First-principles data

Crystal & Space group & System & Functional & Remark & Result & experiment \\
\hline
MoZr$_{2}$HfSi$_{4}$ & No. 47 & - & PBEsol & - & calculated E$_{gap}$ 0.0 eV & - \\
cubic ZrBaO$_{3}$ & - & +1.2% biaxial strain in the (110) plane & PET-MAD-S 1.6+D3(BJ) (machine-learned potential) & - & E(ε) − E(0) 4.126 meV per atom; mean in-plane stress σ$_{∥}$ (positive = tensile) 3.638 GPa & - \\
h-BN & - & at 2 GPa & GW (G0W0 from PBE) & - & calculated lowest direct band-gap energy E$_{dir}$ 4.675 eV & BN (hexagonal (layered), P63/mmc): smallest direct gap 6.42 eV (film, 300 K, photocurrent excitation spectroscopy) \\
GeSiO4 & C2/m & - & PBE & - & hole eff. mass (directional harmonic avg.) 1.265 m0 & - \\
CuPt-ordered In$_{2}$PAs & - & - & PET-MAD-S 1.6+D3(BJ) (machine-learned potential) & - & average volume per atom 27 Å³ per atom & - \\
NbTaC$_{2}$ & No. 174 & - & PBE & - & average volume per atom 12 Å³ per atom & - \\
Pb2GeSn & R3m & - & PBE & - & bulk modulus 33 GPa & - \\
ScKO$_{2}$ & No. 166 & +1.6% biaxial strain in the (0001) plane & PW91 & - & calculated lowest direct band-gap energy E$_{dir}$ 4.071 eV & - \\
Ti$_{2}$Nb$_{2}$CN$_{3}$ & No. 65 & -1.5% uniaxial strain along [001] & PBEsol & - & near-Fermi-level density of states (DOS, window half-width ≈ 0.2 eV) 0.394 states/eV per atom; E(ε) − E(0) 2.885 meV per atom; uniaxial stress σ (positive in tension) -5.755 GPa & - \\
beta-GeTe & - & - & r2SCAN & - & density 6.251 g cm⁻³; mean nearest-neighbour distance 2.985 Å; unit-cell parameter a 5.970 Å; avg. NN distance at the Te site (6 neighbors) 2.985 Å & density 6.16 g/cm³ (cubic, 298 K), a = 6.01 Å (β, rock-salt, high-temperature phase, stable above 630-700 K) \\
LaCsCl$_{4}$ & No. 166 & - & WC & - & calculated lowest direct band-gap energy E$_{dir}$ 4.180 eV & - \\
Si5Ge3Sn2 & R3m & at 1 GPa & PBEsol & - & relative volume change -1.495 % & - \\
CoFeMo$_{4}$B$_{4}$ & No. 83 & - & PBE & - & near-Fermi-level density of states (DOS, window half-width ≈ 0.2 eV) 0.567 states/eV per atom; spin polarization near the Fermi level -18.35 %; maximum site-projected spin moment 1.818 μB & - \\
Zr$_{2}$HfSiO$_{8}$ & No. 47 & - & r2SCAN & - & average volume per atom 12 Å³ per atom & - \\
MoWS$_{4}$ & No. 164 & - & rev-vdW-DF2 & - & average volume per atom 18 Å³ per atom & - \\
Cr$_{4}$SiSb$_{2}$ & No. 140 & - & PBE & - & formation energy per atom 0.1 eV atom⁻¹ & - \\
TaWO5 & Amm2 & - & vdW-DF & - & average volume per atom 14 Å³ per atom & - \\
SnSi$_{7}$C$_{5}$Ge$_{3}$ & No. 6 & +1.5% biaxial strain in the (010) plane & PBEsol & - & first-shell Ge bond distance (max.) 2.640 Å; strain perpendicular to the (010) plane -0.613 % & - \\
Ge$_{2}$C & No. 156 & at 2 GPa & WC & - & near-Fermi-level density of states (DOS, window half-width ≈ 0.4 eV) 0.148 states/eV per atom & - \\
Al$_{2}$NiCo & No. 123 & - & PBE & doubtful & Fermi-surface average of v$_{F}$ 4.525 10⁵ m/s & - \\
CaCsBr$_{2}$I & No. 51 & - & PBE & - & bulk modulus 18 GPa & - \\
Hg$_{2}$SSe & No. 156 & +0.5% uniaxial strain along [0001] & LDA & - & average volume per atom 27 Å³ per atom & - \\
Ge$_{3}$Sb$_{2}$S$_{3}$Te$_{3}$ & No. 8 & -1.5% biaxial strain in the (100) plane & PBEsol & - & E(ε) − E(0) 3.299 meV per atom; mean in-plane stress σ$_{∥}$ (positive = tensile) -1.284 GPa & - \\
Al$_{5}$Cr & No. 182 & - & MACE-MPA-0 (machine-learned potential) & without LO-TO splitting & highest phonon wavenumber at q = 0 (without LO–TO splitting) 301 cm⁻¹ & - \\
B$_{5}$P$_{3}$AsSb & No. 160 & - & LAK & - & calculated lowest direct band-gap energy E$_{dir}$ 1.960 eV & - \\
V$_{5}$P$_{4}$Br$_{4}$ & No. 8 & -1% biaxial strain in the (001) plane & PBE & - & near-Fermi-level density of states (DOS, window half-width ≈ 0.4 eV) 0.581 states/eV per atom; E(ε) − E(0) 1.248 meV per atom; mean in-plane stress σ$_{∥}$ (positive = tensile) -0.998 GPa & - \\
Ag$_{5}$In$_{3}$O$_{4}$ & No. 65 & - & MACE-MPA-0 (machine-learned potential) & doubtful: it relaxed to a cell whose proportions differ from the given one's by over 8% & formation energy per atom -0.6 eV atom⁻¹ & - \\
Nb$_{2}$VGeSi$_{5}$ & No. 107 & at 9 GPa & LDA & - & average volume per atom 13 Å³ per atom & - \\
NbRuSr$_{2}$O$_{6}$ & No. 124 & - & MACE-MPA-0 (machine-learned potential) & - & maximum zone-centre vibrational frequency of the computational cell 719.4 cm⁻¹; total-energy difference E − E(ordered I4/m) 19.89 meV per atom & - \\
Al$_{3}$GaO$_{6}$ & No. 148 & R-3 order with 50% unlike pairs & PBE0@PBE & - & calculated E$_{gap}$ 7.5 eV & Al3GaO6 (alloy, R-3c): band gap 7.88 eV (film, XPS energy-loss onset) \\
NiPtIrFe & No. 10 & - & PBEsol & not the ground state & avg. NN distance at the Ir site (12 neighbors) 2.641 Å & - \\
Co$_{2}$NiSi$_{2}$ & No. 156 & - & LDA & - & near-Fermi-level density of states (DOS, window half-width ≈ 0.2 eV) 0.721 states/eV per atom & - \\